TPSS predicts that CdNi2Zr [P4/mmm] has a density of states within about 0.2 eV of the Fermi level of 0.713 states/eV per atom and a mean Fermi velocity of 3.868 10⁵ m/s.
DFT-PBEsol predicts that Mo3PdSe8 [R-3] has a density of 7.388 g/cm³, a mean distance to the nearest neighbour of 2.520 Å, a lattice constant a of 8.692 Å, a lattice constant c of 10.57 Å, a mean distance from Pd to its 6 nearest neighbours of 2.592 Å and a mean distance from Mo to its 6 nearest neighbours of 2.523 Å.
HSE06+BSE gives YAgS2 [P3m1] a refractive index at 589 nm with excitons of 2.785.
SevenNet-0 (machine-learned potential) gives Ag2BeGeO4 [I-4] a shear modulus (Hill average) of 27.38 GPa, a Young's modulus (Hill average) of 75.87 GPa, an elastic constant C11 of 161.4 GPa, an elastic constant C12 of 96.60 GPa, an elastic constant C13 of 93.40 GPa and an elastic constant C33 of 120.5 GPa.
DFT-r2SCAN gives ZrSi2 [I4/mmm] a volume of 16.4 Å³ per atom. Measurements on ZrSi2 (Cmcm) find a volume of 16.71 Å³/atom (diffraction).
DFT-PBEsol predicts that ordered Cs0.5Rb0.5Mg0.25Cd0.75P [Fmm2] (remark: doubtful) has a static dielectric constant of 14.7.
HSE03 gives Cr2NiPdPt4 [I4/mmm] a volume of 14.5 Å³ per atom.
DFT-HSE06 predicts that Co3Nb2O8 [P-1] has a largest spin moment on one atom of 2.696 μB.
DFT-HSE06 gives BaCdRu2 [R-3m] a calculated band gap of 0.00 eV.
HISS predicts that CaZr2Ni2 [I4/mmm] (on the lattice of CaZr2Ir2) has a density of states within about 0.2 eV of the Fermi level of 0.418 states/eV per atom.
HSE12+SOC gives ordered In0.75Al0.25Sb0.25As0.75 [Pmm2] (with the lattice vectors of In3AlSbP3) a calculated smallest direct gap of 1.230 eV.
DFT-r2SCAN gives CsNa2BiBr6 [R3] (+2.4% biaxial strain in the (0001) plane) an energy relative to the unstrained cell of 2.973 meV/atom and a mean in-plane stress, positive in tension of 0.539 GPa.